trigonal GaPSiTe (P3m1, trigonal); PBEsol+D3(BJ) (remark: doubtful: it relaxed to a cell whose proportions differ from the given one's by over 8%); atomic volume 22.4 A^3/atom
MgTiN2 (R-3m), at 1.5 GPa; hybrid DFT (HSE06); relative volume change -0.658 %
tetragonal Fr₂ZnF₅ (francium zinc fluoride) (P4/mmm, tetragonal); TM (remark: doubtful: the average over energy may be far from the value at the Fermi level itself, and can even change the other way); DOS within ~0.2 eV of EF 0.891 states/eV per atom
tetragonal Mo-Ir-Cu compound MoIr₂Cu (I4/mmm, tetragonal); DFT (r2SCAN); frequency of the lowest Γ-point optical mode (negative values denote imaginary frequencies) 141.5 1/cm
tetragonal GeSSc₂ (I4̄2d, tetragonal); PET-MAD-S 1.6 (machine-learned potential) (remark: without LO-TO splitting); highest Γ-point phonon frequency 281 1/cm
rhombohedral RbTlSe (rubidium thallium selenide) (R3m, rhombohedral); AM05; hole effective mass (harmonic mean over directions) 0.910 m0
tetragonal Sc-Zr-Co compound Sc₂ZrCo₃ (P4/mmm, tetragonal); HSEsol; total magnetic moment per atom 0.22 μB/atom
hexagonal La-Rh-Zn compound LaRh₂Zn₃ (P6/mmm, hexagonal), +2% uniaxial strain along [1-100], other dimensions held; DFT (PBEsol); calculated band-gap energy 0.00 eV
Zn3CdBi2P2N8 (P1); hybrid DFT (HSE06) (remark: without LO-TO splitting); highest Γ-point phonon frequency 957 1/cm
cubic Sc-Co-Pd-In compound ScCoPdIn (F4̄3m, cubic); r2SCAN+SOC; DOS within ~0.2 eV of EF 0.340 states/eV per atom; largest single-site spin moment (m_max) 1.548 μ_B; maximum absolute local orbital moment 0.056 μ_B
GeSnSSe (R-3m); PET-MAD-S 1.6 (machine-learned potential) (remark: without LO-TO splitting); highest Γ-point phonon frequency 227 1/cm
La2RuSe (R-3m); DFT-LDA; DOS within ~0.2 eV of EF 0.456 states/eV per atom
LaScPt2Zn (F222); PBEsol+U; DOS within ~0.4 eV of EF 0.687 states/eV per atom
hexagonal Cd-Ag compound CdAg₃ (P6̄m2, hexagonal); PET-OMat-S (machine-learned potential); atomic volume 18.7 A^3/atom
2H-MoTe₂ (P6₃/mmc, hexagonal), +1% biaxial strain in the (0001) plane; hybrid DFT (HSE06); calculated minimum direct energy gap 1.319 eV; vs experiment: MoTe2 (P63/mmc): smallest direct gap = 1.06 eV (roughly, as the A exciton's energy, at an unstated temperature, by spectroscopic ellipsometry, on exfoliated multilayer flakes)
monoclinic Ag₂SeTe₂ (C2/m, monoclinic); optB88-vdW; formation energy from the elements -0.02 eV atom⁻¹
MgCdSSe (P3m1), +1% biaxial strain in the (0001) plane; DFT (PBEsol); frequency of the lowest Γ-point optical mode (negative values denote imaginary frequencies) 27.40 1/cm
tetragonal V₂CuSi (vanadium copper silicide) (P4/mmm, tetragonal), on the lattice of V2CuAl; LDA (VWN) (remark: doubtful); Fermi velocity averaged over the Fermi surface 3.592 10⁵ m/s
CaZn2As2 (P-3m1), -3% biaxial strain in the (0001) plane; DFT (PBEsol); (0001) out-of-plane strain 1.759 %
orthorhombic La-Ir-Rh compound LaIrRh (Imma, orthorhombic); DFT (PBEsol); calculated band-gap energy 0.00 eV
orthorhombic KAuO₂ (potassium gold oxide) (Cmcm, orthorhombic); DFT (r2SCAN); calculated minimum direct energy gap 2.335 eV
tetragonal TaRu₂Si (tantalum ruthenium silicide) (P4/mmm, tetragonal); PET-OMAD-S (machine-learned potential); elastic stiffness c44 101.6 GPa; VRH Poisson's ratio 0.320; aggregate compressional wave velocity VP 5.707 km/s; polycrystalline transverse sound velocity 2.939 km/s; elastic Debye temperature θD 408.2 K
trigonal Ba-La-Cu-Zn compound BaLaCu₂Zn₂ (P3̄m1, trigonal); DFT (r2SCAN); formation energy from the elements -0.19 eV atom⁻¹
tetragonal YTaO₄ (yttrium tantalum oxide) (P4/nbm, tetragonal); LAK (remark: doubtful); hole effective mass (harmonic mean over directions) 6.739 m0
rhombohedral Sr₇CaAs₄ (strontium calcium arsenide) (R3m, rhombohedral), on the lattice of Sr7CaP4; DFT (r2SCAN); DOS within ~0.4 eV of EF 0.474 states/eV per atom
orthorhombic Ir-Pt-Ag compound IrPt₂Ag (Pmmm, orthorhombic); DFT (PBEsol); formation energy from the elements 0.14 eV atom⁻¹
orthorhombic Ba-Cd-Pt-In compound BaCdPt₂In (F222, orthorhombic); hybrid DFT (HSE06); calculated band-gap energy 0.00 eV
tetragonal As₂CsMg₄P (P4/mmm, tetragonal), +1% biaxial strain in the (100) plane; vdW-DF3-opt1; frequency of the lowest Γ-point optical mode (negative values denote imaginary frequencies) 43.49 1/cm
orthorhombic LaYGaGe (lanthanum yttrium gallium germanide) (Amm2, orthorhombic); MACE-MPA-0 (machine-learned potential) (remark: without LO-TO splitting); highest Γ-point phonon frequency 181 1/cm
trigonal Ga₃AlP₄ (gallium aluminum phosphide) (P3m1, trigonal); DFT-LDA; calculated band-gap energy 1.31 eV
chalcostibite CuS₂Sb, at 8 GPa; DFT (PBEsol); atomic volume 18.2 A^3/atom; vs experiment: CuS2Sb (Pnma) at ambient pressure: volume = 20.69 Å³/atom (diffraction)
rock-salt CdS (Fm-3m), -1% biaxial strain in the (001) plane; PET-OMat-S (machine-learned potential); atomic volume 20.6 A^3/atom; vs experiment: unstrained CdS (F-43m): volume = 24.81 Å³/atom (diffraction)